DFT results

Mn3Fe6Ga3Ge2 (#187)
functional: DFT (r2SCAN)
net moment: 1.73 μB/atom

NaMoO2(PO4) (#70)
functional: DFT (r2SCAN)
electronic permittivity by r2SCAN: 2.84

CeCo2GeSi (I4mm)
functional: DFT (r2SCAN)
density: 7.51 g/cm³
energy above competing phases: 1 meV/atom
cohesive energy: 5.01 eV/atom
states at Fermi level: 0.87 per eV per atom

SrCu2O2 (#141)
functional: hybrid DFT (HSE06)
calculated least direct gap: 3.19 eV
expt.: optical gap = 3.34 eV (at an unstated temperature, by spectroscopic ellipsometry, on a polycrystal)

YCo2B2 (I4/mmm)
functional: r2SCAN+rVV10
net moment: 0.00 μB/atom

alpha-zirconium chloronitride (#59)
functional: hybrid DFT (HSE06)
calculated band gap: 2.89 eV
expt.: ZrNCl (R-3m): band gap = 2.5 eV

niobium dioxide bromide (#57)
functional: hybrid DFT (HSE06)
calculated band gap: 2.69 eV

ScNi3 (#166)
functional: DFT (r2SCAN)
density: 7.12 g/cm³
energy above competing phases: -9 meV/atom
cohesive energy: 4.90 eV/atom
states at Fermi level: 0.81 per eV per atom

LaIr3B2 (C2/m)
functional: DFT (r2SCAN)
net moment: 0.00 μB/atom

RbSiN2H (#64)
functional: r2SCAN+rVV10
volume: 13.5 Å³/atom

NpAl2Si (#123)
functional: DFT (r2SCAN)
energy of formation: -0.35 eV/atom

WSe2 (dopant: Nb, doping density: 10^17.1/cm³, growth: 600 °C at anion share 0.3)
functional: VASP (PBEsol)
log10 of the holes per cm³: 17.02
log10 of the solubility per cm³: 20.91
supersaturation: -1.19 eV

Tl3TaTe4 (#217)
functional: hybrid DFT (HSE06)
calculated band gap: 1.94 eV

AlVO4 (C2/m), (001) surface
functional: band alignment in G0W0 (on r2SCAN's bands)
ionisation energy by G0W0: 8.34 eV
electron affinity by G0W0 at the most stable face: 4.14 eV

Zn2BeS3 (Imm2)
functional: r2SCAN+rVV10
density: 3.72 g/cm³
energy above competing phases: 16 meV/atom
cohesive energy: 3.79 eV/atom

TiPt3 (P63/mmc), neutral Ti vacancy, Ti-rich
functional: DFT (r2SCAN)
defect formation energy: 4.31 eV